First-principles data

| crystal | space group | case | theory | result | lab value |
|---|---|---|---|---|---|
| hexagonal ordered Hf0.5Ti0.5B2 | P6/mmm, no. 191 | - | r²SCAN | r2SCAN resistivity of a square wire of width 8 nm at room temperature 25.9 μΩ cm | - |
| RbBC4N4 | I41/a | - | r²SCAN | magnetic moment per atom 0.0 μ_B/atom | - |
| zinc-blende cuprous chloride | F-43m, no. 216 | - | optB86b-vdW | volume 19 Å³/atom | volume 19.90 Å³/atom (diffraction) |
| inverse spinel magnesium indate | P4_122, no. 91 | - | r²SCAN | bulk modulus K 155 GPa | - |
| tetragonal As1 Na4 Sc1 | P4/nmm, no. 129 | spin-orbit: if heavy | phonons alone in r2SCAN, at 300 K | phonon-limited electrical resistivity at room temperature (r2SCAN, including any spin-orbit correction) 13.93 μΩ cm; r2SCAN electron mean free path at room temperature, including any spin-orbit correction 16.7 nm | - |
| orthorhombic sodium cuprate(III) (NaCuO2) | Amm2, no. 38 | (1 0 0) face | r2SCAN+U | ionisation energy 2.5 eV | - |
| orthorhombic germanium monoselenide | - | (1 0 0) face | r2SCAN+rVV10 | surface energy γ 0.2 J m-2 | - |
| monoclinic Bi1 P2 Se6 Tl1 | P2_1, no. 4 | - | r²SCAN | magnetic moment per atom 0.0 μ_B/atom | - |
| hexagonal Ta3 Te4 | P6_3/m, no. 176 | - | rev-vdW-DF2 | ρ 9.72 g/cm^3; decomposition energy ΔEd (compound minus competing phases) 59 meV atom⁻¹; DOS at EF 0.47 per eV per atom | - |
| orthorhombic Ge1 Mn1 O5 Pb1 | Pbam, no. 55 | - | r2SCAN+U | rigidity modulus 70 GPa; modulus of elasticity in tension 182 GPa | - |
| (OF2)(SF6) | P-1 | - | r2SCAN+rVV10 | volume 13 Å³/atom | - |
| cubic Co1 Ga1 Li1 Nb1 | F-43m, no. 216 | carriers: electrons | PBEsol, with HSE06's band energies | electron valley factor 2.5 | - |
| cubic Ni1 Sn2 | Fm-3m, no. 225 | (3 3 1) face, spin-paired calculation | r²SCAN | workfunction 4.4 eV | - |
| rhombohedral silicon monotelluride (SiTe) | R3m, no. 160 | - | r²SCAN | ΔHf 0.3 eV per atom | - |
| GeClF | Pnma | (001) surface | r²SCAN | surface energy γ 0.1 J m-2 | - |
| alpha-trimagnesium dinitride | - | - | TASK | computed energy difference ΔEg between the smallest direct and fundamental band gaps in TASK 0.00 eV | - |